When AlCuTe2 (space group P3m1) ((0001)-plane biaxial strain: -1%) is calculated with AM05 (remark: without LO-TO splitting), the highest phonon wavenumber at q = 0 (without LO–TO splitting) is 355 cm^-1.
In the lab, Ge3N4 (Fd-3m) shows a highest zone-centre phonon of 854 cm⁻¹ (polycrystal, Raman). We ran PBEsol on alpha-Ge3N4 (remark: without LO-TO splitting) and found that its highest phonon wavenumber at q = 0 (without LO–TO splitting) is 876 cm^-1.
We ran PW91 on ZrN (space group P63/mmc) (-3% [1-100] uniaxial strain) (remark: without LO-TO splitting) and found that its highest phonon wavenumber at q = 0 (without LO–TO splitting) is 628 cm^-1.
When CdCl2-type CoCl2 (space group R-3m) is calculated with LDA (remark: without LO-TO splitting), the highest phonon wavenumber at q = 0 (without LO–TO splitting) is 263 cm^-1.
We ran PBEsol on Al4PAs2Sb (space group Pm) (remark: without LO-TO splitting) and found that its highest phonon wavenumber at q = 0 (without LO–TO splitting) is 415 cm^-1.
We ran RPBE on alpha-Zr (remark: without LO-TO splitting) and found that its highest phonon wavenumber at q = 0 (without LO–TO splitting) is 149 cm^-1.
We ran PET-OMat-S (machine-learned potential) on HgPSe2 (space group R-3m) (remark: without LO-TO splitting) and found that its highest phonon wavenumber at q = 0 (without LO–TO splitting) is 266 cm^-1.
We ran PET-MAD-S 1.6 (machine-learned potential) on a sheet of SnGeO4 (uniaxial strain of +1.6% parallel to the shortest primitive vector, no Poisson relaxation) (remark: without LO-TO splitting) and found that its highest phonon wavenumber at q = 0 (without LO–TO splitting) is 623 cm^-1.